Crystal, Symmetry, Case, Functional, Volume [Å³/atom], experiment
monoclinic BaCaTi2O6, Pm, at 4 GPa, PW91, 12.2, -
orthorhombic Ge2N2O, Cmc21, -, PBE, 14.3, volume = 13.68 Å³/atom (diffraction)